compound, space group, system, theory, remark, result, expt.
wurtzite ZnTe, P63mc, +1.5% uniaxial strain along [0001], HSE06 hybrid DFT, -, calculated band gap 2.16 eV, "ZnTe (P63mc): band gap = 2.3 eV (nanostructure, micro-photoluminescence of single nanowires at room temperature)"
AgAlSn, F-43m, -, HSE06 hybrid DFT, -, enthalpy of formation 0.10 eV/atom, -
monoclinic calcium pyroniobate, No. 12, -, r2SCAN meta-GGA, without LO-TO splitting, highest Γ-point phonon frequency 879 cm^-1, -
orthorhombic strontium zinc oxide, No. 62, external pressure of 8 GPa, B3LYP, -, lowest zone-centre optic mode frequency (negative when imaginary) 41.58 cm^-1, -
cubic Mg3NBi, No. 221, -, TM, -, enthalpy of formation -0.57 eV/atom, -
BaSrCa2Cu, P4/mmm, -, HSE12, -, N(E) within ~0.2 eV of EF 0.686 states/eV per atom, -
rhombohedral Zn2Cd2MgTe5, No. 160, -, GGA-PBEsol, -, hole conductivity effective mass (directional harmonic mean) 0.225 mₑ; arithmetic mean of the Voigt and Reuss shear moduli 15.81 GPa; VRH-averaged elastic modulus E 42.20 GPa; elastic stiffness coefficient c11 64.50 GPa; elastic stiffness coefficient c12 32.67 GPa, -
Ca2MgTe3, Cc, -, r2SCAN-L, -, mean atomic volume 39.9 Å^3/atom, -